DFT results

compound; space group; case; functional; remark; result; experimental value
Y2Sc3In2N7; Imm2, No. 44; Pb_In (site 1 of 2), 1 out of 4; PBE; -; substitution energy 2.0 eV; -
RuCoNi3Al5; Amm2, No. 38; -; PET-OMat-S (machine-learned potential); -; formation energy from the elements -0.7 eV atom⁻¹; -
Ga2O3; -; (100)-oriented film, ~12 Å thick, outermost Ga replaced by In; RPBE; -; CBM depth below vacuum 4.5 eV; -
Zr3S2Se4; P-3m1; P substituting for S, 1 in 8; PBE+D3(BJ); doubtful; "net μ_spin per cell 0.220 μB; maximum local spin moment 0.022 μB"; -
Fe; Fm-3m, No. 225; (1 1 1) surface, t_film = 5.9 Å; WC; doubtful; surface energy per unit area 3.0 J/m²; Fe (δ, Im-3m): mean surface energy 1.91 J/m² (at melting point, in argon, zero creep)
VFe2Al; Fm-3m, No. 225; neutral vanadium on the Fe site, 32-atom cell, μ_i = μ_i(pure element); SevenNet-l3i5 (machine-learned potential); -; E_f 1.3 eV; -
Si3C; Imm2, No. 44; (1 1 0) surface, t_film = 16.1 Å; r2SCAN; -; theoretical E_gap 0.0 eV; -
ordered In0.25Al0.75P0.25As0.75; Cm, No. 8; Mg_In, 1 out of 4; LDA; doubtful: it includes the strain energy of another functional's geometry; substitution energy 0.3 eV; -
LaFeSi; P4/nmm, No. 129; (1 0 1) surface, t_film = 10.5 Å; MACE-MPA-0 (machine-learned potential); -; surface energy per unit area 1.1 J/m²; -
3R-MoS2; R3m; sheet, 2 layers; rSCAN; doubtful; ionization energy 5.7 eV; MoS2 (2H monolayer, P63/mmc): ionisation energy 6.02 eV (monolayer, UPS)
Fe3Ni2; C2/m, No. 12; (1 0 0) surface, t_film = 17.0 Å; EAM (force field); -; surface energy per unit area 1.9 J/m²; -
Ag; Im-3m; -; r2SCAN; doubtful; near-Fermi-level density of states (DOS, window half-width ≈ 0.4 eV) 0.262 states/eV per atom; -
Nb2CN; Pm, No. 6; O_C (site 1 of 3), 1 out of 6; PBEsol; -; near-Fermi-level density of states (DOS, window half-width ≈ 0.4 eV) 0.393 states/eV per atom; -
AuCuIn4; I422, No. 97; -; PBEsol; -; near-Fermi-level density of states (DOS, window half-width ≈ 0.2 eV) 0.370 states/eV per atom; -
ordered Ta0.5Nb0.5N; Imm2, No. 44; -; HSE06; -; theoretical E_gap 1.0 eV; -
Sn5CGe4; Imm2; -; r2SCAN; -; near-Fermi-level density of states (DOS, window half-width ≈ 0.4 eV) 0.082 states/eV per atom; -
ordered Sn0.5Si0.5O2; C2, No. 5; -; PBE; doubtful: it includes the strain energy of another functional's geometry; formation energy from the elements -2.0 eV atom⁻¹; -
YGe3; Cmcm, No. 63; -; PBEsol; -; near-Fermi-level density of states (DOS, window half-width ≈ 0.2 eV) 0.321 states/eV per atom; -
LuReNiAl; F-43m; -; PBE; doubtful: it includes the strain energy of another functional's geometry; formation energy from the elements 0.0 eV atom⁻¹; -
HfPtGe2; Pmn21, No. 31; -; MACE-MPA-0 (machine-learned potential); -; volume 18 Å^3/atom; -
CsO2; I4/mmm; neutral O interstitial, under -2% of biaxial strain in the (001) plane, 24-atom cell; PBEsol; -; maximum atomic displacement in the host lattice 0.537 angstrom; -
YLuO3; P3m1, No. 156; Ti_Y, 1 out of 6; PBE; -; "unit cell dimension a 3.603 angstrom; c-axis length 5.849 angstrom; avg. dopant–NN distance (7 neighbors) 2.408 angstrom; relative change in mean atomic volume -0.516 %"; -
BaSrF4; Pmn21; -; PBE; -; electron effective mass m* 0.48 m0; -
FeCoNiAl; P4mm, No. 99; (1 1 0) surface, t_film = 8.1 Å; PBE; -; net spin moment 1.1 Bohr magnetons per atom; -